Crystal & Space group & System & Functional & Remark & Result & experimental value \\
\hline
Ca$_{3}$Nb$_{2}$O$_{8}$ (calcium niobium oxide) & #166 & - & MS2 & - & volume 14.5 Å³/atom & - \\
Mo-Rh-Co compound Mo$_{2}$RhCo & #123 & - & GGA-PBEsol & - & lowest optical phonon at the zone centre (negative if imaginary) 140.3 cm⁻¹ & - \\
Ta-V-Mo compound TaV$_{2}$Mo$_{3}$ & #139 & - & PET-MAD-S 1.6 (machine-learned potential) & - & lowest optical phonon at the zone centre (negative if imaginary) 74.70 cm⁻¹ & - \\
AlBi2Se4 & R-3m & at the lattice parameters of InBi2Se4 & r²SCAN+rVV10 & - & bulk modulus 19 GPa & - \\
Ga3Al3P4N2 & P3m1 & - & PET-OMat-S+D3(BJ) (machine-learned potential) & - & volume 16.8 Å³/atom & - \\
ZrO2 & Pbcn & - & DFT-LDA & doubtful: it includes the strain energy of another functional's geometry & formation energy -3.81 eV/atom & ZrO2 (baddeleyite, P21/c): formation enthalpy -258.2 kcal/mol \\
Fe2Co3Mn4 & C2/m & on the lattice of Fe2Co3Pt4 & GGA-PBEsol & - & density of states within about 0.2 eV of the Fermi level 1.574 states/eV per atom; spin polarisation near the Fermi level 6.68 %; largest spin moment on one atom 3.080 μB & - \\
Co3PdTe8 & C2/m & +0.8% uniaxial strain along [010] & r2SCAN meta-GGA & - & density of states within about 0.4 eV of the Fermi level 0.462 states/eV per atom; energy relative to the unstrained cell 0.437 meV/atom; uniaxial stress, positive in tension 0.603 GPa & - \\
chalcopyrite ZnGeAs$_{2}$ & - & at 0.5 GPa & MACE-MPA-0+D3(BJ) (machine-learned potential) & - & volume 22.4 Å³/atom & ZnGeAs2 (I-42d) at ambient pressure: volume 22.40 Å³/atom (diffraction) \\
MgAgP (magnesium silver phosphide) & #129 & - & GGA-PBEsol & - & formation energy -0.31 eV/atom & - \\
Zr-Mn-Pt compound ZrMnPt$_{2}$ & #119 & magnetic ordering: 120° spiral & DFT-LDA & - & net magnetic moment 0.00 μB/atom & - \\
MnPbSb2O8 & Cmmm & on the lattice of MnSnSb2O8 & GGA-PBEsol & doubtful & shear modulus (Hill average) 61.23 GPa; Young's modulus (Hill average) 163.9 GPa; Poisson's ratio (Hill average) 0.339; longitudinal speed of sound in a polycrystal 5.841 km/s; transverse speed of sound in a polycrystal 2.884 km/s; elastic Debye temperature 422.1 K & - \\
Hf-Ti-Ga compound HfTi$_{2}$Ga$_{4}$ & #71 & - & BLYP & - & density of states within about 0.2 eV of the Fermi level 0.487 states/eV per atom & - \\
Mn-Pb compound MnPb$_{4}$ & #69 & -1% biaxial strain parallel to (001) & GGA-PBEsol & not the ground state & largest spin moment on one atom 3.327 μB; energy relative to the unstrained cell 2.167 meV/atom; mean in-plane stress, positive in tension -1.150 GPa & - \\
PbCO3 & Pmmn & at 4 GPa & HSE06 hybrid DFT & - & theoretical band gap 4.94 eV & PbCO3 (Pnma) at ambient pressure: band gap 4.4 eV \\
monoclinic MnBiO$_{3}$ & #15 & non-spin-polarized & AM05 & doubtful: it includes the strain energy of another functional's geometry & energy relative to the ferromagnetic start 1011 meV per Mn atom & - \\
Al3Te4 & C2/m & - & r2SCAN meta-GGA & - & mean distance from the Al site to its 6 nearest neighbours 2.854 Å & - \\
TaZr$_{3}$Sb$_{2}$As$_{2}$ & #187 & - & r2SCAN meta-GGA & - & density 8.100 g/cm³; mean distance to the nearest neighbour 2.719 Å; lattice constant a 3.924 Å; lattice constant c 26.08 Å; mean distance from the Ta site to its 6 nearest neighbours 2.732 Å & - \\
CaMg$_{5}$Se$_{6}$ (calcium magnesium selenide) & #12 & - & WC & doubtful: it includes the strain energy of another functional's geometry & formation energy -1.40 eV/atom & - \\
GaCoF6 & R-3 & - & GGA-PBEsol & - & spin polarisation near the Fermi level -100 %; largest spin moment on one atom 3.114 μB & - \\
Sn$_{2}$Cd$_{3}$SeTe$_{4}$ & #44 & - & r2SCAN meta-GGA & - & formation energy -0.38 eV/atom & - \\
Ca-Ir-In compound CaIr$_{2}$In$_{2}$ & #11 & - & MACE-MPA-0 (machine-learned potential) & - & bulk modulus 82 GPa & - \\
Ca-La-Au-Zn compound CaLaAuZn & #216 & - & r2SCAN meta-GGA & - & volume 25.2 Å³/atom & - \\
Sr2Ca4SeTe5 & C2/m & +1% uniaxial strain along [010] & HSE06 hybrid DFT & doubtful & mean electron effective mass 0.35 m_e & - \\